DFT results

compound & space group & case & method & remark & result & observed \\
\hline
rhombohedral NaScSe$_{2}$ & R-3m & - & PBEsol & - & computed min. direct gap 1.897 eV & - \\
Sr3HfTi2O9 & P4/mmm & at 2.5 GPa & r²SCAN & - & conduction-band effective mass 0.66 m₀ & - \\
hexagonal diamond Si & P6$_{3}$/mmc & - & GFN1-xTB (tight binding) & - & Hill shear modulus 44.86 GPa; Young's modulus E in the Hill approximation 114.0 GPa; c$_{11}$ 150.9 GPa; c$_{12}$ 53.32 GPa; c$_{13}$ 41.73 GPa & Si (Fd-3m): shear modulus 66.7 GPa (298 K, Voigt-Reuss-Hill average), Young's modulus 160 GPa (298 K) \\
Ir & - & - & r²SCAN & - & cell volume per atom 14.2 Å^3/atom & volume 14.15 Å³/atom (diffraction) \\
monoclinic Sn$_{2}$Si$_{4}$C$_{5}$Ge & Cm & - & PET-OMAD-S (machine-learned potential) & - & elastic Debye temperature θ$_{D}$ 619.5 K & - \\
hexagonal ordered W$_{0.5}$Mo$_{0.5}$Te$_{2}$ & P-6m2 & - & LDA & - & c$_{33}$ 54.81 GPa; c$_{44}$ 27.86 GPa; polycrystalline Poisson's ratio ν (Hill average) 0.172 & - \\
rhombohedral Nb$_{3}$N$_{2}$ & R-3m & ε$_{biax}$ = +1% in the (0001) plane & PBE & - & cell volume per atom 12.7 Å^3/atom & - \\
monoclinic GeSi$_{2}$O$_{6}$ & C2 & - & MACE-MPA-0+D3(BJ) (machine-learned potential) & - & cell volume per atom 13.0 Å^3/atom & - \\
monoclinic Li$_{2}$Ni$_{3}$AlO$_{6}$ & C2 & - & PBE+U & - & cell volume per atom 8.8 Å^3/atom & - \\
ZnNb2Se6 & P42/mnm & at 6 GPa & MACE-MPA-0 (machine-learned potential) & - & cell volume per atom 22.1 Å^3/atom & - \\
Ti3Co3GeSi2 & P-62m & at 6 GPa & PBEsol & - & unit-cell edge length a 5.916 Å; cell parameter along the c axis 3.703 Å; ρ 6.647 g/cc; ⟨d$_{NN}$⟩ 2.371 Å; minimum first-shell distance around Co 2.271 Å; longest Co bond length in the first coordination shell 2.924 Å & - \\
HfVSe$_{2}$Te$_{2}$ & - & nanosheet, uniaxial strain ε$_{xx}$ = +1%, x ∥ shortest lattice vector & PBE & - & electronic DOS in a window of about ±0.2 eV centered on the Fermi energy 0.537 states/eV per atom; degree of spin polarisation around E$_{F}$ 72.00 %; maximum site-projected spin moment 1.430 μB; total energy per atom referenced to zero strain 0.633 meV/atom; uniaxial stress (tension positive) 0.466 N/m & - \\
hexagonal ScZn$_{5}$ & P6/mmm & - & MACE-MPA-0 (machine-learned potential) & - & Hill shear modulus 52.61 GPa; Young's modulus E in the Hill approximation 129.4 GPa; c$_{11}$ 134.7 GPa; c$_{12}$ 41.78 GPa; c$_{13}$ 48.10 GPa; c$_{33}$ 180.1 GPa & - \\
HfTaFe4 & P63mc & -0.75% biaxial strain in the (0001) plane & PET-OMat-S (machine-learned potential) & - & total energy per atom referenced to zero strain 0.893 meV/atom; ⟨σ$_{∥}$⟩ (tension positive) -1.423 GPa & - \\
monoclinic CuSbCl$_{4}$ & C2/m & - & LDA & doubtful & directionally averaged hole effective mass (harmonic mean) 1.589 m₀ & - \\
cubic TaMnCoAl & F-43m & - & PW91 & - & cell volume per atom 13.1 Å^3/atom & - \\